First-principles data

Crystal & Space group & Case & Functional & Remark & Result & experimental value \\
\hline
InS & Fm-3m & - & r2SCAN+rVV10 & - & volume per atom 22 Å³/atom & InS (Pnnm): volume = 23.29 Å³/atom (diffraction) \\
6H-Ba$_3$Fe$_2$WO$_9$ & - & - & r2SCAN+U & - & mass per unit volume 6.95 g/cm3; decomposition energy ΔE$_d$ (compound minus competing phases) 29 meV/atom & - \\
Cu2ZnSiSeS3 & Cm & - & MPB, on r2SCAN with the gap of HSE06 & - & minimum pitch between two waveguides at 1550 nm 1521 nm & - \\
orthorhombic Ge1 O20 Sn8 Ti1 & Cmm2, #35 & - & HSE06 & - & calculated bandgap 3.0 eV & - \\
tetragonal Ir2 Sn1 Y2 & P4/mbm, #127 & - & r2SCAN+rVV10 & - & net spin moment 0.0 μB/atom & - \\
orthorhombic Cu1 K2 Nb1 Se4 & Fddd, #70 & - & ensemble Monte Carlo (on r2SCAN's valleys corrected by HSE06) & still rising where the simulation ends & electron v$_d$,max 0.29 10⁷ cm/s & - \\
tetragonal Ga2 Mg1 N4 Sn1 & I$\bar{4}$2m, #121 & temperature: 300, mass of: N, mass: 75.0 & Boltzmann equation in r2SCAN+rVV10, with N's mass set to 75 & - & share of κ$_{lat}$ due to interband phonon tunnelling at 300 K (r2SCAN, Boltzmann equation, mass substitution on one element) 0.30 %; Γ$_{4ph}$/Γ$_{total}$ of heat-carrying phonons at 300 K (r2SCAN, BTE, mass of one element changed) 3.8 %; Λ$_{50}$ at 300 K (phonon BTE, r2SCAN, mass of one element changed) 151.7 nm; κ$_{ph}$,a (300 K, r2SCAN BTE, modified mass for one atomic species) 53.83 W/m·K; κ$_L$ along b at 300 K (r2SCAN, phonon BTE, modified mass for one element) 53.83 W/m·K; lattice thermal conductivity along the c axis at 300 K (BTE, r2SCAN, one element's mass modified) 54.40 W/m·K & - \\
Ti3GaC4 & Pm-3m & - & r2SCAN & - & bulk modulus 239 GPa & - \\
Y3Al & P63/mmc & - & r2SCAN, from the optical spectrum & - & ħω_p (Drude) 2.62 eV & - \\
LiMgVO4 & Cmcm & - & DD-r2SCANH & - & calculated bandgap 6.5 eV & band gap = 3.43 eV (powder, UV-Vis diffuse reflectance) \\
orthorhombic As1 Cd1 Ge1 P1 & I2$_1$2$_1$2$_1$, #24 & - & DD-RSH-CAM with spin-orbit coupling & - & calculated bandgap 1.1 eV & - \\
monoclinic Li2 S3 Sn1 & Cc, #9 & - & HSE06 & - & calculated minimum direct energy gap 2.94 eV & Li2 S3 Sn1 (C2/c): band gap = 2.38 eV \\
monoclinic Ac5 O12 Pt2 (10$\bar{1}$) & C2/m, #12 & - & r2SCAN & - & surface energy σ 0.9 J m-2 & - \\
hexagonal Ir3 Mo1 (0001) & P6$_3$/mmc, #194 & - & r2SCAN & - & surface energy σ 2.7 J m-2 & - \\
Sm2Ho3Si4 & P21/c & - & r2SCAN & - & ΔE$_f$ -0.8 eV/atom & - \\
SrSmCoO4 & I4mm & - & r2SCAN+U & 4f levels left out & calculated bandgap 1.6 eV & - \\